{"compound": "monoclinic AgGe2As3", "space_group": "Cc, No. 9", "method": "r2SCAN meta-GGA", "remark": "metallic, and in good metals electrons carry most of the heat", "K/μ": 2.22, "compressional wave velocity [km s⁻¹]": 4.30, "S-wave velocity V_S [km s⁻¹]": 2.28, "average sound velocity [km s⁻¹]": 2.55, "Debye characteristic temperature [K]": 263, "theoretical minimum κ_L [W/m·K]": 0.59}
{"compound": "clinopyroxene CaZnGe2O6", "space_group": "C2/c, No. 15", "method": "r2SCAN meta-GGA", "K/μ": 2.17, "compressional wave velocity [km s⁻¹]": 6.02, "S-wave velocity V_S [km s⁻¹]": 3.22, "average sound velocity [km s⁻¹]": 3.59, "Debye characteristic temperature [K]": 468, "theoretical minimum κ_L [W/m·K]": 1.3}
{"compound": "Nb2Pd9Zn", "space_group": "P4/mmm", "method": "r2SCAN meta-GGA", "remark": "metallic, and in good metals electrons carry most of the heat", "K/μ": 2.32, "compressional wave velocity [km s⁻¹]": 5.26, "S-wave velocity V_S [km s⁻¹]": 2.75, "average sound velocity [km s⁻¹]": 3.08, "Debye characteristic temperature [K]": 371, "theoretical minimum κ_L [W/m·K]": 0.98}
{"compound": "orthorhombic Ca3CoAl4O10", "space_group": "Pca21, No. 29", "method": "r2SCAN+U", "K/μ": 1.76, "compressional wave velocity [km s⁻¹]": 7.40, "S-wave velocity V_S [km s⁻¹]": 4.21, "average sound velocity [km s⁻¹]": 4.68, "Debye characteristic temperature [K]": 596, "theoretical minimum κ_L [W/m·K]": 1.6}
{"compound": "orthorhombic MgZr3N", "space_group": "Cmcm, No. 63", "method": "r2SCAN meta-GGA", "remark": "metallic, and in good metals electrons carry most of the heat", "K/μ": 1.60, "compressional wave velocity [km s⁻¹]": 5.90, "S-wave velocity V_S [km s⁻¹]": 3.45, "average sound velocity [km s⁻¹]": 3.82, "Debye characteristic temperature [K]": 429, "theoretical minimum κ_L [W/m·K]": 1.0}
{"compound": "tetragonal Nb4CoAs", "space_group": "P4/mcc, No. 124", "method": "r2SCAN meta-GGA", "remark": "metallic, and in good metals electrons carry most of the heat", "K/μ": 1.91, "compressional wave velocity [km s⁻¹]": 6.25, "S-wave velocity V_S [km s⁻¹]": 3.47, "average sound velocity [km s⁻¹]": 3.87, "Debye characteristic temperature [K]": 454, "theoretical minimum κ_L [W/m·K]": 1.1}
{"compound": "monoclinic WTe2", "space_group": "C2/m, No. 12", "method": "r2SCAN+rVV10", "remark": "metallic, and in good metals electrons carry most of the heat", "K/μ": 1.81, "compressional wave velocity [km s⁻¹]": 2.81, "S-wave velocity V_S [km s⁻¹]": 1.58, "average sound velocity [km s⁻¹]": 1.76, "Debye characteristic temperature [K]": 176, "theoretical minimum κ_L [W/m·K]": 0.37, "lab value": "WTe2 (Pmn21): Debye temperature 134 K (from the heat capacity)"}
{"compound": "monoclinic C11H12O2S2", "space_group": "P21, No. 4", "method": "r2SCAN+rVV10", "K/μ": 2.92, "compressional wave velocity [km s⁻¹]": 3.24, "S-wave velocity V_S [km s⁻¹]": 1.57, "average sound velocity [km s⁻¹]": 1.77, "Debye characteristic temperature [K]": 246, "theoretical minimum κ_L [W/m·K]": 0.77}
{"compound": "YFeNiSi2", "space_group": "I-4m2", "method": "r2SCAN meta-GGA", "remark": "metallic, and in good metals electrons carry most of the heat", "K/μ": 1.58, "compressional wave velocity [km s⁻¹]": 6.44, "S-wave velocity V_S [km s⁻¹]": 3.77, "average sound velocity [km s⁻¹]": 4.18, "Debye characteristic temperature [K]": 504, "theoretical minimum κ_L [W/m·K]": 1.3}
{"compound": "orthorhombic KClO4", "method": "r2SCAN meta-GGA", "K/μ": 2.22, "compressional wave velocity [km s⁻¹]": 3.67, "S-wave velocity V_S [km s⁻¹]": 1.94, "average sound velocity [km s⁻¹]": 2.17, "Debye characteristic temperature [K]": 263, "theoretical minimum κ_L [W/m·K]": 0.69}
{"compound": "Fe2Rh", "space_group": "I4/mmm", "method": "r2SCAN meta-GGA", "remark": "metallic, and in good metals electrons carry most of the heat", "K/μ": 2.19, "compressional wave velocity [km s⁻¹]": 5.92, "S-wave velocity V_S [km s⁻¹]": 3.15, "average sound velocity [km s⁻¹]": 3.52, "Debye characteristic temperature [K]": 448, "theoretical minimum κ_L [W/m·K]": 1.2}
{"compound": "orthorhombic Ti3Al2Sn", "space_group": "Cmmm, No. 65", "method": "r2SCAN meta-GGA", "remark": "metallic, and in good metals electrons carry most of the heat", "K/μ": 1.48, "compressional wave velocity [km s⁻¹]": 6.48, "S-wave velocity V_S [km s⁻¹]": 3.87, "average sound velocity [km s⁻¹]": 4.28, "Debye characteristic temperature [K]": 495, "theoretical minimum κ_L [W/m·K]": 1.2}